{"formula": "Zn7S4Se3", "sg": "R3", "case": "Se-site Br, 1 in 6", "xc": "PBEsol", "calculated widest gap near the Fermi level [eV]": 1.583, "calculated gap between filled and empty levels [eV]": 0.000}
{"formula": "Hf2Sn2S5Se3", "sg": "Pm", "case": "neutral Se vacancy (site 1 of 3), 24-atom cell", "xc": "GW (G0W0@PBEsol)", "calculated widest gap near the Fermi level [eV]": 1.241, "calculated gap between filled and empty levels [eV]": 1.241}
{"formula": "ScInAl2N4", "sg": "P3m1", "case": "N-site O (site 1 of 8), 1 in 32", "xc": "r2SCAN", "calculated widest gap near the Fermi level [eV]": 1.632, "calculated gap between filled and empty levels [eV]": 0.000}
{"formula": "Bi2Ge3O9", "sg": "P63/m", "case": "Ti substituting for Ge, 1 in 6", "xc": "DD-r²SCANH", "calculated widest gap near the Fermi level [eV]": 5.648, "calculated gap between filled and empty levels [eV]": 5.648}
{"formula": "CdSnO2", "sg": "P1", "case": "neutral Sn monovacancy (site 1 of 3), 24-atom cell", "xc": "HSE06+D3(BJ)", "calculated widest gap near the Fermi level [eV]": 1.581, "calculated gap between filled and empty levels [eV]": 0.000}
{"formula": "In4GaAl2As7", "sg": "R3m", "xc": "B3PW91", "calculated widest gap near the Fermi level [eV]": 1.053, "calculated gap between filled and empty levels [eV]": 1.053}
{"formula": "roquesite (CuInS2)", "case": "Cu-site Li, 1 in 8", "xc": "LC-ωPBE", "calculated widest gap near the Fermi level [eV]": 6.151, "calculated gap between filled and empty levels [eV]": 6.151, "experiment": "undoped CuInS2 (chalcopyrite, I-42d): band gap 1.53 eV"}
{"formula": "NiTaO4", "sg": "I41md", "xc": "HISS", "calculated widest gap near the Fermi level [eV]": 2.476, "calculated gap between filled and empty levels [eV]": 2.476, "largest spin moment on one atom [μB]": 1.097}
{"formula": "SrHOBr", "sg": "P63mc", "case": "O-site N, 1 in 8", "xc": "PBEsol", "calculated widest gap near the Fermi level [eV]": 3.302, "calculated gap between filled and empty levels [eV]": 0.000}
{"formula": "KSe", "sg": "P-62m", "case": "neutral Se monovacancy (site 1 of 2), 36-atom cell", "xc": "DD-r²SCANH", "calculated widest gap near the Fermi level [eV]": 2.994, "calculated gap between filled and empty levels [eV]": 2.994}
{"formula": "Li2Ba2SbBi", "sg": "P-6m2", "xc": "r²SCANh", "calculated widest gap near the Fermi level [eV]": 1.425, "calculated gap between filled and empty levels [eV]": 1.425}
{"formula": "In2AlPAs2", "sg": "P1", "xc": "HSE12s", "calculated widest gap near the Fermi level [eV]": 1.533, "calculated gap between filled and empty levels [eV]": 1.533}
{"formula": "delafossite AgAlO2", "sg": "R-3m", "case": "Al-site Ni, 25% Ni", "xc": "HSE06", "calculated widest gap near the Fermi level [eV]": 1.687, "calculated gap between filled and empty levels [eV]": 0.000, "net spin moment of the cell [μB]": 1, "largest spin moment on one atom [μB]": 1.240, "experiment": "undoped AgAlO2 (R-3m): optical gap 3.6 eV (powder, diffuse reflectance)"}
{"formula": "β-GaS", "sg": "P63/mmc", "xc": "rev-vdW-DF2", "calculated widest gap near the Fermi level [eV]": 1.444, "calculated gap between filled and empty levels [eV]": 1.444, "experiment": "band gap 2.5 eV"}
{"formula": "Cd5Zn2STe6", "sg": "P1", "case": "Bi substituting for Te (site 6 of 6), 1 in 12", "xc": "r²SCAN+rVV10", "calculated widest gap near the Fermi level [eV]": 0.781, "calculated gap between filled and empty levels [eV]": 0.000}
{"formula": "AgBiCr2O8", "sg": "I-4", "case": "Cr-site W (site 1 of 2), 1 in 8", "xc": "PBEsol+U", "calculated widest gap near the Fermi level [eV]": 1.530, "calculated gap between filled and empty levels [eV]": 1.530}